Simulation summary

r²SCAN+U predicts that BaMn(CO3)F2 (P63/m) has a ΔE_f of -2.7 eV/atom.
DFT (r2SCAN) gives barium manganese carbonate (R3̄c, no. 167) a ρ of 4.02 g/cm^3, an energy above the convex hull of competing phases of 11 meV atom⁻¹ and an atomization energy per atom of 5.84 eV/atom.
rev-vdW-DF2 predicts that rock-salt SnTe (Fm-3m) has a ρ of 6.31 g/cm^3, an energy above the convex hull of competing phases of -62 meV atom⁻¹ and an electronic DOS g(E_F) of 0.00 per eV per atom. Experiment gives it a density of 6.44 g/cm³.
r²SCAN+U predicts that GdMnGe2O7 (Cmme) has a ΔE_f of -2.4 eV/atom.
the Hubbard-I limit (on PBEsol, with multiplets scaled to measurement) predicts that B-type ytterbium sesquioxide has an energy to transfer an electron from the filled bands into the 4f shell of 4.2 eV and a rare-earth valence (Hubbard-I) of 3.
DFT-PBE gives the Ti-Cr-Co compound TiCrCo₂ (Fm3̄m, no. 225) a ΔE_f of -0.1 eV/atom.
DFT (r2SCAN) predicts that the Co-Pd-Pt compound Co₆PdPt (Fm3̄m, no. 225) has an atomic volume of 12 Å3/atom.
r²SCAN+rVV10 gives barium copper scandium selenide (BaCuScSe₃) (Cmcm, no. 63) a magnetic moment of 0.0 μB/atom.
DFT (r2SCAN) predicts that lanthanum iron arsenide (LaFe₂As₂) (I4/mmm, no. 139) has an atomic volume of 19 Å3/atom.
r²SCAN+rVV10 predicts that strontium cadmium oxide (Sr₃CdO₄) (R3̄m, no. 166) has a ρ of 5.78 g/cm^3, an energy above the convex hull of competing phases of 16 meV atom⁻¹ and an atomization energy per atom of 4.92 eV/atom.
DFT (r2SCAN) predicts that rhodium palladium telluride (Rh₈Pd₅Te₅) (I4/m, no. 87) has an atomic volume of 16 Å3/atom.
DFT-PBE gives K7AsTe2 (P63/mmc) a magnetic moment of 0.0 μB/atom.
DFT-PBE gives magnesium tantalum boride (MgTaB₄) (P6/mmm, no. 191) a ρ of 7.28 g/cm^3, an atomization energy per atom of 6.23 eV/atom and an electronic DOS g(E_F) of 0.29 per eV per atom.
r²SCAN+U gives CoMoAs2O6 (I-42d) a ρ of 4.39 g/cm^3 and an energy above the convex hull of competing phases of 56 meV atom⁻¹.
r²SCAN+rVV10 predicts that barium zinc phosphide (Ba₂ZnP₂) (Ibam, no. 72) has an atomic volume of 28 Å3/atom.
DFT (r2SCAN) predicts that α-sodium vanadium trioxide has a ρ of 2.93 g/cm^3, an energy above the convex hull of competing phases of -63 meV atom⁻¹ and an atomization energy per atom of 5.36 eV/atom. Experiment gives it a density of 2.91 g/cm³ (α, monoclinic, single crystal, calculated from measured cell, X-ray density).
G₀W₀@r²SCAN, before the exciton predicts that rubidium gallium bromide (RbGaBr₄) (I4₁/a, no. 88) has a calculated QP gap E_g (G₀W₀, no e–h interaction) of 6.13 eV.
rev-vdW-DF2 predicts that potassium tantalum iodide (K₂Ta₃I₉) (C2/m, no. 12) has a magnetic moment of 0.0 μB/atom.
DFT (r2SCAN) gives UGeSe (I4/mmm, no. 139) a magnetic moment of 0.0 μB/atom.
r²SCAN+rVV10 predicts that bismuth cobalt sulfide (BiCoS₃) (Pnma, no. 62) has an atomic volume of 19 Å3/atom.
DFT (r2SCAN) gives cesium silver copper fluoride (Cs₂AgCuF₆) (I4/mmm, no. 139) a magnetic moment of 0.0 μB/atom.
r²SCAN+rVV10 gives cesium bismuth copper sulfide (CsBi₂CuS₄) (R3m, no. 160) an atomic volume of 26 Å3/atom. Measurements on CsBi2CuS4 (Cmc21) find a volume of 26.35 Å³/atom (diffraction).
r²SCAN+rVV10 predicts that cesium bismuth telluride (CsBiTe₂) (P3̄m1, no. 164) has a ΔE_f of -0.7 eV/atom.
DFT-PBE gives sodium aluminum chromium oxide (Na₃AlCr₂O₆) (Cm, no. 8) a ρ of 3.97 g/cm^3, an energy above the convex hull of competing phases of 59 meV atom⁻¹ and an atomization energy per atom of 4.87 eV/atom.
DFT (r2SCAN) predicts that CaCoSiO4 (Pnma) has an atomic volume of 12 Å3/atom.
r²SCAN+rVV10 gives Cd3GaSb3 (Pnma) a magnetic moment of 0.0 μB/atom.
DFT-PBE gives Ti2FeCoSb2 (I-42d) a maximum on-site magnetic moment of 1.05 μ_B, a magnetic polarization J of 0.11 T, an absolute DOS spin polarization at E_F of 73 % and a magnetic energy difference ΔE = E_other − E_FM (lowest-energy other order) of 12 meV per magnetic atom.
r²SCAN+rVV10 gives manganous bromide (R3̄m, no. 166) a maximum on-site magnetic moment of 4.49 μ_B, a magnetic polarization J of 0.00 T and a magnetic energy difference ΔE = E_other − E_FM (lowest-energy other order) of -4 meV per magnetic atom. Experimentally, MnBr2 (CdI2 type, P-3m1) has an ordered moment of 5 μB (for Mn).
DFT-PBE gives MgZn2-type ScRe₂ a magnetic moment of 0.0 μB/atom.
hybrid DFT (HSE06) predicts that barium cadmium hafnium oxide (Ba₃CdHf₄O₁₂) (I4/mmm, no. 139) has a magnetic moment of 0.0 μB/atom.
DFT (r2SCAN) predicts that Li2NdSn (Fm-3m) has a K_0 of 49 GPa.
DFT (r2SCAN) predicts that MgPdAu (Pnma) has a K_0 of 123 GPa.